First-principles data

Calculations on YSc4InN6 (space group Cm) with r2SCAN+rVV10 yield an E_f of -1.84 eV per atom. Calculations on Ge2VAsS5 (space group P3m1, no. 156) (on the lattice of Ge2VSbS5) with LDA yield a highest spin moment of any atom of 1.905 μ_B. With LDA (VWN), we obtain for RuCoNi2Si8 (space group Cmmm, no. 65) (+0.75% biaxial strain in the (001) plane) a calculated VBM–CBM gap of 0.00 eV. Calculations on Hf3Ta3Al6C10 (space group P-3m1, no. 164) with PBE (remark: doubtful: it includes the strain energy of another functional's geometry) yield an E_f of -0.48 eV per atom. Calculations on manganese aluminum boride MAB phase (-0.8% uniaxial strain along [100]) with PBE yield a longest B bond length in the first coordination shell of 1.740 angstrom and a mean lateral strain ε_lat of 0.301 %. With PET-OMat-S (machine-learned potential), we obtain for GdCuZn (space group Imm2, no. 44) a V/N of 19.4 Å^3/atom. Calculations on hafnium orthosilicate (space group I41md, no. 109) with r2SCAN yield a CBM effective mass of 1.43 m_e. With SCAN, we obtain for Ir4Pd4GeSi7 (space group Pm, no. 6) (+3% shear strain between [010] and [001]) a mean density of states in a window of roughly ±0.4 eV centred on EF of 0.216 states/eV per atom. Calculations on SnGeC2 (space group Cm, no. 8) (-0.5% biaxial strain in the (001) plane) with TASK yield a CBM effective mass of 0.18 m_e. Calculations on CsKSiF6 (space group F-43m, no. 216) (+0.75% uniaxial strain along [110]) with HSE06@PBE yield a calculated minimum vertical band gap of 9.416 eV. With MEAM (force field), we obtain for CSi3 (space group R3m, no. 160) (-1.2% biaxial strain in the (0001) plane) a V/N of 15.0 Å^3/atom. Calculations on Be4ReGa (space group F-43m, no. 216) with AM05 yield a mean density of states in a window of roughly ±0.2 eV centred on EF of 0.536 states/eV per atom. With LDA, we obtain for TaMo3 (space group Cmmm) a V/N of 15.5 Å^3/atom. With LDA, we obtain for SnSi2CGe2 (space group P3m1, no. 156) a mean density of states in a window of roughly ±0.2 eV centred on EF of 0.272 states/eV per atom. With PBEsol, we obtain for TaRuNiCo (space group Pmmm, no. 47) a density of 13.13 g/cc, an average nearest-neighbor distance ⟨dNN⟩ of 2.607 angstrom, an a of 3.660 angstrom, a cell parameter along the b axis of 3.714 angstrom, a lattice parameter c of 3.719 angstrom and a mean distance d_avg of the 12 nearest atoms from the Ni site of 2.615 angstrom. Calculations on rubidium hydroxide (space group Cmcm, no. 63) (+3% shear strain between [010] and [001]) with r2SCAN yield an average nearest-neighbor distance ⟨dNN⟩ of 1.554 angstrom, a smallest first-neighbour distance of rubidium of 2.735 angstrom and a longest Rb bond length in the first coordination shell of 3.204 angstrom. Calculations on ScIn3O6 (space group R3, no. 146) with LDA yield an a of 5.417 angstrom, a lattice parameter c of 14.36 angstrom, a density of 6.627 g/cc and an average nearest-neighbor distance ⟨dNN⟩ of 2.086 angstrom. With PBE+D3, we obtain for In2BSb3 (space group Imm2, no. 44) (remark: doubtful) a mean density of states in a window of roughly ±0.2 eV centred on EF of 0.076 states/eV per atom. With PET-OMat-S (machine-learned potential), we obtain for aluminum a V/N of 16.4 Å^3/atom. In the lab, it shows a volume of 16.41 Å³/atom (diffraction). Calculations on demicheleite-(I) (bismuth sulfide iodide) (-4.5% uniaxial strain along [100], other dimensions held) with LDA yield a strain energy of 11.53 meV/atom and a longitudinal stress in uniaxial tension (+) or compression (−) of -3.111 GPa. With HSE06, we obtain for InB2N3 (space group P63/mcm, no. 193) a calculated VBM–CBM gap of 3.52 eV. Calculations on VWO5 (space group Pmn21) (spins ferromagnetic) with PBE+U yield a net magnetization of 0.14 μ_B/atom. With GFN1-xTB (tight binding), we obtain for GeSi4 (space group C2/m, no. 12) a calculated VBM–CBM gap of 0.48 eV. Experimentally, Si0.8Ge0.2 (alloy, amorphous) has an optical gap of 1.62 eV (film, hydrogenated (a-Si1-xGex:H), glow discharge). Calculations on delafossite PdCoO2 (space group R-3m, no. 166) (-1.2% uniaxial strain along [11-20]) with PBE yield a strain energy of 1.153 meV/atom and a longitudinal stress in uniaxial tension (+) or compression (−) of -2.826 GPa. With PBE, we obtain for FeI3O9 (space group P63) (+2.4% uniaxial strain along [0001]) (remark: not the ground state; doubtful) a highest spin moment of any atom of 3.973 μ_B and a strain energy of 0.344 meV/atom. In experiments on unstrained FeI3O9 (P63), the ordered moment is 4.08 μB (for Fe, 1.6 K, neutron powder diffraction). Calculations on Pb2TiSnO6 (space group I4mm, no. 107) (-1% biaxial strain in the (001) plane) with PBEsol yield a strain energy of 2.030 meV/atom and a ⟨σ∥⟩ (tension positive) of -2.393 GPa. With PET-OMAD-S (machine-learned potential), we obtain for ScZnAlO4 (space group R3m, no. 160) a V/N of 10.8 Å^3/atom. Calculations on Sb2Te3 (space group R-3m) (-0.5% biaxial strain in the (0001) plane) with PBE+D3(BJ) yield a V/N of 31.3 Å^3/atom. Experiment gives unstrained Sb2Te3 (R-3m) a volume of 31.24 Å³/atom (diffraction). With PBE, we obtain for MoSi2-type Hf2Cu (space group I4/mmm, no. 139) a mean density of states in a window of roughly ±0.2 eV centred on EF of 0.509 states/eV per atom and a mean carrier speed at the Fermi energy of 3.914 10⁵ m/s. Calculations on Sc3NSe3 (space group P-62m, no. 189) (+3% uniaxial strain along [11-20]) with PBEsol yield a calculated VBM–CBM gap of 0.00 eV. With PET-OMat-S (machine-learned potential), we obtain for W4Cr (space group R-3m, no. 166) (-1% biaxial strain in the (11-20) plane) a V/N of 15.2 Å^3/atom. Calculations on WMoO6 (space group P21) with r2SCAN (remark: doubtful) yield a CBM effective mass of 0.58 m_e.